DFT results

Crystal; Symmetry; System; Theory; Remark; Result; observed
GeSSe; Cc; Ga substituting for Ge, 25% Ga; PBE; -; "calculated max. energy gap near EF 1.433 eV; calculated HOMO-LUMO gap 0.018 eV"; -
beta-Si3N4; P63/m; O substituting for N (site 2 of 2), 6.25% O; PBEsol; -; "calculated max. energy gap near EF 3.874 eV; calculated HOMO-LUMO gap 0.000 eV"; undoped Si3N4 (amorphous): band gap 5.0 eV (stoichiometric)
CdCuF₄ (cadmium copper fluoride); I4/mcm, No. 140; substitutional Cr impurity at the Cu site (CrCu), 1 out of 4; HSEsol; doubtful; calculated max. energy gap near EF 3.074 eV; -
TaNbO5; Immm; neutral O vacancy (site 1 of 5), 42-atom cell; r²SCAN; doubtful: the moment doesn't fit the electron count, so bands are partly filled on this k-mesh; "calculated max. energy gap near EF 2.548 eV; calculated HOMO-LUMO gap 0.000 eV"; -
B₄N₃P; Cm, No. 8; substitutional Si impurity at the N site (SiN) (site 2 of 3), 1 out of 12; r2SCAN+D3(BJ); -; "calculated max. energy gap near EF 0.901 eV; calculated HOMO-LUMO gap 0.000 eV"; -
CdS; Imm2; under +0.75% of biaxial strain in the (110) plane; LDA; -; "calculated max. energy gap near EF 0.811 eV; calculated HOMO-LUMO gap 0.811 eV"; unstrained CdS (hexagonal (greenockite)): band gap 2.42 eV (direct)
Ge3Si3N8; R3; -; PBE; -; "calculated max. energy gap near EF 3.127 eV; calculated HOMO-LUMO gap 3.127 eV"; -
LiTaO₃ (lithium tantalum oxide); Cmcm, No. 63; -; HSE03; -; "calculated max. energy gap near EF 4.908 eV; calculated HOMO-LUMO gap 4.908 eV"; LiTaO3 (R3c): band gap 4.8 eV (powder, UV-vis diffuse reflectance)
fluorite SrF₂; -; neutral vacant F site (VF), 24-atom supercell; HSE06@PBE; -; "calculated max. energy gap near EF 7.000 eV; calculated HOMO-LUMO gap 1.212 eV; cell spin magnetic moment 1 Bohr magnetons; largest local magnetic moment (spin contribution) 0.031 Bohr magnetons"; -
InGaAl₂O₆ (indium gallium aluminum oxide); R3, No. 146; substitutional N impurity at the O site (NO) (site 1 of 2), N doping level: 8.33%; PBEsol; -; "calculated max. energy gap near EF 1.980 eV; calculated HOMO-LUMO gap 0.213 eV"; -
Al₆Te₂SSe₃; -; substitutional Sb impurity at the Se site (SbSe) (site 2 of 2) in a sheet, 1 out of 9; HSEsol; -; "calculated max. energy gap near EF 1.282 eV; calculated HOMO-LUMO gap 1.045 eV; cell spin magnetic moment 1 Bohr magnetons; largest local magnetic moment (spin contribution) 0.293 Bohr magnetons"; -
Mo₃W₂S₃Se₇; Cm, No. 8; substitutional Cl impurity at the S site (ClS) (site 3 of 3), 1 out of 6; PBEsol0; -; "calculated max. energy gap near EF 0.925 eV; calculated HOMO-LUMO gap 0.000 eV"; -
LiBiTi₂O₆ (lithium bismuth titanium oxide); Pm, No. 6; neutral vacant O site (VO) (next to 2 Li and 2 Ti), 30-atom supercell; HSE06; -; "calculated max. energy gap near EF 3.184 eV; calculated HOMO-LUMO gap 1.000 eV"; -
zircon-type YPO₄; -; substitutional As impurity at the P site (AsP), 1 out of 6; HSE06@PBE; -; "calculated max. energy gap near EF 6.818 eV; calculated HOMO-LUMO gap 6.818 eV"; undoped YPO4 (I41/amd): optical gap 8.55 eV (powder, 7 K, exciton peak in VUV luminescence excitation spectrum)
GeSi5N8; Pm; C substituting for N (site 6 of 8), 1 in 16; PBE; -; "calculated max. energy gap near EF 2.787 eV; calculated HOMO-LUMO gap 0.403 eV"; -
ZrTi₃O₈ (zirconium titanium oxide); Cmmm, No. 65; -; PBEsol; -; "calculated max. energy gap near EF 1.969 eV; calculated HOMO-LUMO gap 1.969 eV"; -